Simulation summary

Within vdW-DF-cx, mixed-valence perovskite CsAuCl₃ is found to have an E_form of -1.20 eV/atom.
Within AM05, L21 Fe₂MnSi is found to have an E_form of -0.41 eV/atom.
Within MS2, Cs2CrO4 [Pnma] is found to have an E_form of -2.05 eV/atom. In experiments on it, the formation enthalpy is -341.57 kcal/mol, or -2.116 eV/atom (298 K).
chalcopyrite AIS was studied in PBE, where its E_form equals -0.44 eV/atom.
half-Heusler HfPtSn was studied in r2SCAN, corrected for spin-orbit coupling, where its E_form equals -1.09 eV/atom.
B2 zirconium cobalt [#221] was studied in r2SCAN+D3, where its E_form equals -0.32 eV/atom. As measured, ZrCo (Pm-3m) has a formation enthalpy of -71.6 kJ/mol (298 K, direct synthesis calorimetry).
barringerite (diiron phosphide) was studied in PBE0, where its E_form equals -0.27 eV/atom. When Fe2P (P-62m) is measured, the formation enthalpy is -161 kJ/mol (298 K).
Within rVV10, C15 ErPt₂ is found to have an E_form of -1.07 eV/atom. Experiment gives it a formation enthalpy of -323.3 kJ/mol (powder, direct synthesis calorimetry).
Within rev-vdW-DF2, CaAl4O7 [C2/c] is found to have an E_form of -3.22 eV/atom. As measured, CaAl4O7 (C2/c) has a formation enthalpy of -4023 kJ/mol (monoclinic).
Within RPBE, LiGaO2 [Pna21] is found to have an E_form of -1.89 eV/atom.
Within r2SCAN+D3, TiB [Pnma] is found to have an E_form of -0.92 eV/atom. When it is measured, the formation enthalpy is -160.25 kJ/mol, or -0.83044 eV/atom (298 K).
magnesium tetraboride (MgB₄) [#62] was studied in SCAN, where its E_form equals -0.16 eV/atom. When it is measured, the formation enthalpy is -25.1 kcal/mol (298 K, high-temperature equilibrium).
Within optB88-vdW, A15 trimolybdenum silicide [#223] is found to have an E_form of -0.25 eV/atom. Experimentally, it has a formation enthalpy of -27.82 kcal/mol (298 K).
dicobalt boride (Co₂B) [#140] was studied in PBE, where its E_form equals -0.24 eV/atom.
rock-salt vanadium mononitride [#225] was studied in vdW-DF-cx, where its E_form equals -1.21 eV/atom. Experiment gives it a formation enthalpy of -217.3 kJ/mol, or -1.126 eV/atom (B1).
silver orthoperiodate (Ag₅IO₆) [#167] was studied in revTPSS, where its E_form equals -0.12 eV/atom.